Calculated properties

Compound  Symmetry  Case  Method  Remark  Result  experimental value
WTiSiGe3  No. 8  -  DFT (PBEsol)  -  volume 14.8 Å³/atom  -
MgZn3S2Se2  Amm2  -  GW (G0W0@r2SCAN)  -  calculated band gap 3.19 eV  -
CuGa3As2Te2  P-4m2  -  PET-OMat-S (machine-learned potential)  -  shear modulus (Hill average) 29.78 GPa; Young's modulus (Hill average) 75.15 GPa; elastic constant C11 93.39 GPa; elastic constant C12 25.75 GPa; elastic constant C13 38.87 GPa; elastic constant C33 79.07 GPa  -
intermetallic Ag2NiAl3  No. 123  -  DFT (PBEsol)  -  volume 14.5 Å³/atom  -
CaZr2TeO8  Cmmm  -3% biaxial strain in the (001) plane  DFT (r2SCAN)  -  calculated band gap 3.25 eV  -
Ga4NAs2Sb  I-42m  at 0.5 GPa  DFT (LDA)  -  lowest optical phonon at the zone centre (negative if imaginary) 78.28 cm⁻¹  -
hafnium nickel phosphide HfNiP  No. 187  +2.4% biaxial strain in the (0001) plane, other dimensions held  DFT (PBEsol)  -  lowest optical phonon at the zone centre (negative if imaginary) 126.0 cm⁻¹  -
yttrium rhodium silicide YRhSi  No. 129  -  DFT (r2SCAN)  -  bulk modulus 112 GPa  -
aluminium nitride (AlN)  -  -0.5% uniaxial strain along [0001]  DD-r2SCANH  -  calculated smallest direct gap 6.667 eV  unstrained AlN (2H, P63mc): band gap 6.2 eV (direct)
intermetallic Ta4W5  No. 164  -  EAM (force field)  without LO-TO splitting  highest zone-center phonon 187 cm-1  -
barium zirconium tin oxide Ba2ZrSnO6  No. 87  -  PET-MAD-S 1.6 (machine-learned potential)  -  mean lattice thermal conductivity at 300 K 9.336 W/(m K); lattice thermal conductivity across the c axis at 300 K 9.579 W/(m K); lattice thermal conductivity along the c axis at 300 K 8.848 W/(m K); mean lattice thermal conductivity at 300 K with a single isotope of each element 9.459 W/(m K)  -
indium orthovanadate (InVO4)  No. 30  -  DD-PBE0  -  calculated smallest direct gap 3.980 eV  -
indium gallium phosphide InGa3P4  No. 38  -  DFT (r2SCAN)  -  mean electronic relative permittivity 8.975; long-wavelength refractive index (mean over directions) 2.996  -
BaSrAlNbO6  No. 216  -  DFT (r2SCAN)  doubtful  electron effective mass 1.00 m_e  -
potassium sodium oxide KNaO  No. 64  -  DFT (LDA)  -  volume 18.2 Å³/atom  -
V3Pd6ZnCd2  Cmmm  -  DFT (r2SCAN)  doubtful: the cells may be in different spin or electronic states, so their differences needn't come from the stated change  mean distance from Cd to its 12 nearest neighbours 2.839 Å  -
Cs2Rb2AuI2Br  No. 65  -  DFT (r2SCAN)  -  mean electronic relative permittivity 2.765; long-wavelength refractive index (mean over directions) 1.663  -
Rb2InSbTe4  P2/m  on the lattice of Rb2YSbTe4  DFT (PBEsol)  doubtful  static dielectric constant 29.5  -
scandium rhodium sulfide ScRhS  No. 216  -  MACE-MPA-0 (machine-learned potential)  -  lowest optical phonon at the zone centre (negative if imaginary) 78.69 cm⁻¹  -
TlSbF4  C2  -2% biaxial strain in the (001) plane  hybrid DFT (HSE06)  -  calculated band gap 5.42 eV  -
intermetallic CuSnBi  No. 186  at 2 GPa  hybrid DFT (HSE06)  doubtful: it relaxed to a cell whose proportions differ from the given one's by over 8%; without LO-TO splitting  highest zone-center phonon 158 cm-1  -
lithium selenide LiSe8  No. 2  -  rVV10  -  formation energy -0.09 eV/atom  -
intermetallic MoIr  No. 123  -  DFT (PBEsol)  -  volume 14.5 Å³/atom  MoIr (Pmma): volume 14.64 Å³/atom (diffraction)
strontium lanthanum niobium oxide Sr2LaNbO6  No. 12  -  hybrid DFT (HSE06)  -  calculated smallest direct gap 4.903 eV  -
indium aluminum gallium sulfide In2AlGaS4  No. 8  -0.5% biaxial strain in the (010) plane  DFT (r2SCAN)  -  calculated smallest direct gap 1.675 eV  -
Al3PAsSb  No. 20  at 1.5 GPa  PET-OMat-S+D3(BJ) (machine-learned potential)  -  mean lattice thermal conductivity at 300 K 25.53 W/(m K); mean lattice thermal conductivity at 300 K with a single isotope of each element 25.83 W/(m K)  -
intermetallic CaCu2Zn2  No. 139  -  vdW-DF2  -  calculated band gap 0.00 eV  -
WMnFeAl  F-43m  -  SCAN  -  volume 12.1 Å³/atom  -
Ta2WReP4  P-6m2  -  DFT (PBEsol)  -  bulk modulus 238 GPa  -
KMg2Cd2Bi3  R-3m  -  HISS  -  calculated smallest direct gap 0.269 eV  -
ZrSn2S2Se4  No. 156  +2.4% uniaxial strain along [0001]  r2SCAN+D3(BJ)  -  lowest optical phonon at the zone centre (negative if imaginary) 17.00 cm⁻¹  -
K2Ca2SbBi  No. 99  -  DFT (PBEsol)  -  elastic constant C13 13.87 GPa; elastic constant C33 31.10 GPa; elastic constant C44 6.41 GPa; Poisson's ratio (Hill average) 0.286; longitudinal speed of sound in a polycrystal 2.993 km/s; transverse speed of sound in a polycrystal 1.640 km/s  -